Q: What does r2SCAN give for TiB<sub>2</sub>O<sub>5</sub> [Pbcn]?
A: The average volume per atom is 10.4 A^3/atom.

Experiment gives FePt (tetraferroplatinum, tetragonal, P4/mmm) a density of 15.16 g/cm³.
Task: estimate the r2SCAN result for FePt [Pmma].
Answer: density ρ 14.88 g cm⁻³, energy above the lowest-energy combination of other phases 40 meV atom⁻¹, atomization energy per atom 5.47 eV per atom and D(E<sub>F</sub>) 0.52 per eV per atom

Task: estimate the r2SCAN+U result for Mg<sub>5</sub>Mn<sub>2</sub>O<sub>8</sub> [Immm].
Answer: modulus of rigidity 103 GPa and Young's modulus of elasticity 251 GPa

Q: What does the free ion's multiplets give for CeGd3O6 [Ia-3]?
A: The effective magnetic moment of the free f ion at 300 K is 2.6 Bohr magnetons.

Task: estimate the r2SCAN result for the (112) facet of LiPt<sub>4</sub>CuZnAl [P4/mmm].
Answer: r2SCAN-calculated energy of nondissociative adsorption of H<sub>2</sub>O -0.64 eV

Q: What does r2SCAN give for HfRh<sub>4</sub>Zn<sub>2</sub> [Cmmm]?
A: The net magnetic moment μ is 0.00 μB/atom.

Task: estimate the an estimate of Ce³⁺'s light (r2SCAN+U ΔSCF and a learned potential's force constants, scaled to measurement) result for N-wollastonite (YSiO<sub>2</sub>N) [C2/c].
Answer: estimated photon energy of 5d → 4f emission from trivalent cerium 3.13 eV

Q: What does r2SCAN give for the (113) facet of Zr<sub>2</sub>Ge<sub>3</sub> [Pmmn]?
A: The E<sub>surf</sub> is 1.11 J/m2.

Task: estimate the r2SCAN result for W<sub>5</sub>TcAs<sub>12</sub> [P1].
Answer: formation energy from the elements -0.09 eV per atom

Q: What does r2SCAN give for IrIn3 [Cmcm]?
A: The average volume per atom is 20.9 A^3/atom.

Task: estimate the r2SCAN result for RbW30Mo12Bi4 [P4/mmm].
Answer: Wulff shape flatness 9.4

Q: What does r2SCAN give for the (102) facet of Ni<sub>3</sub>Al<sub>2</sub>Si<sub>3</sub> [P4/nmm] (ISPIN = 1)?
A: The E<sub>surf</sub> is 1.53 J/m2.

Task: estimate the r2SCAN result for Rb4W4O13 [P4/mmm].
Answer: modulus of rigidity 57 GPa and Young's modulus of elasticity 149 GPa

Task: estimate the HSE06 result for SrCaSiO4 [Pnma].
Answer: theoretical bandgap 5.74 eV

Q: What does G₀W₀@r2SCAN give for Li2TlCa4InO8 [I4mm] (against: TiO2)?
A: The theoretical E<sub>g</sub>^G₀W₀ is 1.17 eV.

Task: estimate the the study of a defect (r2SCAN, against HSE06's band edges, with one trapped carrier's self-interaction removed) result for the Ga_Ge defect in BeAgLiGeS₄ [Pc].
Answer: formation energy of the defect with the Fermi level at mid-gap, under growth conditions that favour it 0.04 eV

Task: estimate the r2SCAN+rVV10 result for the (010) surface of InGaI4 [Pnna].
Answer: E<sub>surf</sub> 0.16 J/m2

In experiments on CoF2 (P42/mnm), the bulk modulus is 102 GPa.
Q: What does r2SCAN+U give for CoF2 [Fm-3m]?
A: The compression modulus is 139 GPa.

Task: estimate the r2SCAN+U result for the (031) facet of Y<sub>2</sub>FeSbO<sub>7</sub> [Imma] (remark: may be polar).
Answer: E<sub>surf</sub> 1.30 J/m2

Task: estimate the the study of a defect in HSE06 (with r2SCAN's lattice and size correction) result for O vacancy in BaLaMgSbO6 [Pc].
Answer: donor ionisation energy E<sub>C</sub> − E<sub>D</sub> calculated with HSE06 2.37 eV and distance of the deepest anion-vacancy transition level from the closest band edge in HSE06 2.37 eV

Task: estimate the PBEsol result for the (110) facet of α-ZrSi.
Answer: E<sub>surf</sub> 2.03 J/m2

In the lab, Co2SiO4 (Fd-3m) shows a density of 5.173 g/cm³ (γ (spinel), 296 K, X-ray diffraction).
Q: What does r2SCAN+U give for Co<sub>2</sub>SiO<sub>4</sub> [Fd-3m]?
A: The density ρ is 5.15 g cm⁻³ and the energy above the lowest-energy combination of other phases is 25 meV atom⁻¹.

Experiment gives As2S3 (P21/c) a volume of 23.14 Å³/atom (diffraction).
Q: What does HSE06+D3 give for As2S3 [P21/c]?
A: The average volume per atom is 21.8 A^3/atom.

Q: What does r2SCAN+rVV10 give for the (0001) facet of SiTe<sub>2</sub> [P6<sub>3</sub>mc]?
A: The E<sub>surf</sub> is 0.16 J/m2.

Task: estimate the r2SCAN+U result for CaMn3Si2O8 [Pmn21].
Answer: formation energy from the elements -2.76 eV per atom

Q: What does r2SCAN give for TiSi<sub>2</sub>O<sub>6</sub> [Pbca]?
A: The formation energy from the elements is -3.10 eV per atom.

Task: estimate the r2SCAN+rVV10 result for YIrTe<sub>4</sub> [Pnma].
Answer: average volume per atom 28.8 A^3/atom

Task: estimate the r2SCAN result for the (131) surface of La2WO6 [Ccce].
Answer: E<sub>surf</sub> 0.63 J/m2

Task: estimate the r2SCAN+U result for KNiO<sub>2</sub> [C2/m].
Answer: modulus of rigidity 20 GPa and Young's modulus of elasticity 51 GPa

Task: estimate the r2SCAN result for Ba5O(PO4)3 [P63/m].
Answer: density ρ 4.65 g cm⁻³, energy above the lowest-energy combination of other phases 47 meV atom⁻¹ and atomization energy per atom 5.76 eV per atom

Q: What does r2SCAN give for Ni<sub>2</sub>Ir<sub>3</sub>Zn<sub>3</sub> [Cmmm]?
A: The average volume per atom is 13.0 A^3/atom.

Task: estimate the r2SCAN result for BaZn(PO<sub>4</sub>)F [Cc].
Answer: net magnetic moment μ 0.00 μB/atom